First-principles data

At the SevenNet-l3i5 (machine-learned potential) level, Na3CaLaSe4 (space group P-43m) shows a longitudinal speed of sound in a polycrystal of 3.982 km/s, a transverse speed of sound in a polycrystal of 1.793 km/s and an elastic Debye temperature of 187.9 K. At the PET-OMAD-S+D3(BJ) (machine-learned potential) level, InGa3SbAs3 (space group Pmm2, orthorhombic) (remark: without LO-TO splitting) shows a top optical phonon of 266 cm⁻¹. According to MACE-MPA-0 (machine-learned potential), In2BSb3 (space group P-3m1, trigonal) has an energy of formation of 0.36 eV per atom. At the LAK level, antiperovskite Fe3ZnC (remark: doubtful: it includes the strain energy of another functional's geometry) shows an energy of formation of 0.36 eV per atom. At the DFT-PBE level, LaIr2 (space group Fd-3m) (-1.5% biaxial strain in the (001) plane) shows a volume of 19.0 Å³ per atom. In experiments on unstrained LaIr2 (Fd-3m), the volume is 18.92 Å³/atom (diffraction). At the Stillinger-Weber (force field) level, CdZnSSe (space group P3m1, trigonal) (ε_biax = -2.25% in the (0001) plane, all other strains zero) shows an energy relative to the unstrained cell of 12.30 meV/atom and a mean in-plane stress, positive in tension of -3.841 GPa. At the DFT-PBEsol level, TaNbSiGe (space group Pmm2, orthorhombic) (under an applied pressure of 6 GPa) shows a lattice constant a of 3.169 Å, a lattice constant b of 8.075 Å, a lattice constant c of 4.876 Å, a density of 9.969 g/cm³, a mean distance to the nearest neighbour of 2.641 Å and a shortest distance from Si to its first shell of neighbours of 2.623 Å. According to DFT-PBE, Nb4CNS2 (space group P-3m1, trigonal) (+2.4% shear, axes [1-100] and [0001]) has a density of states within about 0.2 eV of the Fermi level of 0.549 states/eV per atom, an energy relative to the unstrained cell of 2.342 meV/atom and a shear stress of 2.235 GPa. At the DFT-PBEsol level, ScAlO3 (space group C2/m, monoclinic) (biaxial ε∥ = -0.75%, (001) plane) shows a hole mass (harmonic mean over directions) of 2.086 m_e. At the PET-MAD-S 1.6 (machine-learned potential) level, ordered Sc0.6Al0.4N (space group C2/m, monoclinic) (biaxial ε∥ = -4.5%, (100) plane) shows an energy relative to the unstrained cell of 70.72 meV/atom and a mean in-plane stress, positive in tension of -26.81 GPa. According to SevenNet-l3i5 (machine-learned potential), ScBi2AlO6 (space group R3) has a bulk modulus of 139 GPa. According to DFT-PBEsol, ordered Ge0.25Si0.75O2 (space group P-4m2, tetragonal) has a volume of 17.9 Å³ per atom.